First-principles data

DFT (r2SCAN) predicts that the (011) face of Tb4Ga2O9 [No. 14] (remark: 4f levels left out) has an ionization potential of 5.51 eV.
DFT (r2SCAN) predicts that ordered Zr0.5Ti0.5NbO3N [No. 2] (remark: without LO-TO splitting) has a top optical phonon of 807 cm⁻¹.
r2SCAN+rVV10 gives Rb4Hf2(O2)F10 [C2/m] a volume of 15.7 Å³ per atom.
hybrid DFT (HSE06) gives Ba3Sn2O5S2 [P4/mmm] a calculated least direct gap of 1.50 eV.
r2SCAN+rVV10 gives LiInSeS [No. 160] a bulk modulus of 52 GPa.
DFT (r2SCAN) gives NaW3O8 [No. 38] a bulk modulus of 216 GPa.
r2SCAN+U with the gap of HSE06, with independent particles gives NiPd3O6 [R3] a film's extinction coefficient k at 365 nm of 1.96 and a film's refractive index n at 365 nm of 3.55.
HSE06+D3 predicts that ZnGe2O2N2 [No. 166] has a calculated least direct gap of 4.02 eV, a density of 5.87 g/cm³ and an energy above competing phases of 62 meV/atom.
DFT (r2SCAN) gives tetragonal SrNbO3 an energy of formation of -3.09 eV per atom.
phonons at Γ and the response to a field (r2SCAN+rVV10) gives LaCo4Sn3Sb9 [No. 146] (temperature: 600, bands: hse06, carriers: electrons, doping: 19) a static permittivity, as AMSET was given it of 55.1 and a polar phonon's effective energy of 16 meV.
HSE06, of the electrons alone, at long wavelengths gives TeSeO4 [Ima2] a birefringence of 0.397 and a refractive index of 1.984.
DFT (r2SCAN) gives Ag2HgSiTe4 [No. 82] a volume of 31.6 Å³ per atom.
r2SCAN+rVV10 gives Ge2AsTe [No. 166] a net moment of 0.00 μB per atom.
r2SCAN+U gives Rb4Cu2HgO4 [P21/c] an energy of formation of -1.12 eV per atom.
Measurements on BeGeN2 (Pmc21) find a band gap of 4.9 eV (powder, diffuse reflectance). hybrid DFT (HSE06) gives BeGeN2 [No. 92] a calculated band gap of 4.94 eV.
perturbation theory (r2SCAN) gives AgGaTe2 [I-42d] (temperature: 600, bands: hse06, carriers: electrons, doping: 19) an electronic permittivity, as AMSET was given it of 9.9.
Boltzmann equation in PET-MAD, on a structure that the potential relaxed and DFT didn't gives chalcopyrite magnesium silicon arsenide [No. 122] (temperature: 300) a mean lattice thermal conductivity at 300 K by the Boltzmann equation in a learned potential of 25.25 W/(m K), a lattice thermal conductivity in its best direction at 300 K by the Boltzmann equation in a learned potential of 25.78 W/(m K), a lattice thermal conductivity in its worst direction at 300 K by the Boltzmann equation in a learned potential of 24.98 W/(m K), a ratio of the best direction's lattice thermal conductivity to the worst's at 300 K by the Boltzmann equation in a learned potential of 1.03, a mean lattice thermal conductivity with one isotope of each element at 300 K by the Boltzmann equation in a learned potential of 25.53 W/(m K) and a mean width of the phonons, as a share of their frequency, at 300 K by the Boltzmann equation in a learned potential of 0.50 %.
HSE06 with spin-orbit coupling where it matters, over all directions gives GeSb2I2 [R-3m] a mean electron mass of 0.24 electron masses.
DFT (r2SCAN) predicts that Zn3SeS2 [No. 36] has a shear modulus of 33 GPa and a Young's modulus of 87 GPa.
Boltzmann equation in r2SCAN predicts that aluminum antimonate [No. 109] (temperature: 300) has a mean lattice thermal conductivity at 300 K by the Boltzmann equation in r2SCAN of 29.50 W/(m K), a lattice thermal conductivity in its worst direction at 300 K by the Boltzmann equation in r2SCAN of 28.42 W/(m K), a ratio of the best direction's lattice thermal conductivity to the worst's at 300 K by the Boltzmann equation in r2SCAN of 1.11, a mean width of the phonons, as a share of their frequency, at 300 K by the Boltzmann equation in r2SCAN of 0.74 % and a share of the lattice thermal conductivity that is tunnelling between modes at 300 K by the Boltzmann equation in r2SCAN of 1.75 %.
DFT (r2SCAN) gives CoNi2Ga2Ge [No. 38] a shear modulus of 91 GPa and a Young's modulus of 229 GPa.
DFT (r2SCAN) predicts that the (112) surface of Ca2AlSbO6 [P21/c] has a surface energy of 1.57 J/m².
DFT (r2SCAN) gives sodium tin trichloride [No. 161] a density of 2.73 g/cm³, an energy above competing phases of 15 meV/atom and a cohesive energy of 3.17 eV/atom.
DFT (r2SCAN) predicts that the (11-20) surface of Na3BaCa3 [P-6m2] has a surface energy of 0.37 J/m².
DFT (r2SCAN) gives Mn2Fe2PS3 [No. 38] a largest atomic moment of 4.22 μB, a magnetisation of 0.00 T and a lead of parallel spins over the best other order of -166 meV per magnetic atom.
r2SCAN+rVV10 gives InSb2O6 [No. 162] a density of 6.59 g/cm³, an energy above competing phases of 167 meV/atom, a cohesive energy of 4.37 eV/atom and a states at Fermi level of 0.13 per eV per atom.
DFT (r2SCAN) gives iron diboride [No. 59] a resistivity at 300 K of a square wire 8 nm wide in r2SCAN of 46.9 μΩ cm.
DFT (r2SCAN) gives chalcopyrite lithium indium telluride an energy of formation of -0.78 eV per atom.
Boltzmann equation in r2SCAN+rVV10 gives Cs8AuTl6In5 [No. 15] a share of the lattice thermal conductivity that is tunnelling between modes at 300 K by the Boltzmann equation in r2SCAN of 35.95 %, a ratio of the best direction's lattice thermal conductivity to the worst's at 300 K by the Boltzmann equation in r2SCAN of 1.07, a lattice thermal conductivity in its worst direction at 300 K by the Boltzmann equation in r2SCAN of 0.20 W/(m K), a mean width of the phonons, as a share of their frequency, at 300 K by the Boltzmann equation in r2SCAN of 5.77 % and a mean lattice thermal conductivity in r2SCAN with dispersion forces at 300 K of 0.21 W/(m K).
DFT (r2SCAN) gives the (101) face of NbGa2Al [No. 139] a work function of 4.35 eV.
r2SCAN+rVV10 gives triclinic IrTe2 [P-1] a net moment of 0.00 μB per atom.
DFT (r2SCAN) predicts that W2Tc5Ge2 [No. 107] has a bulk modulus of 279 GPa.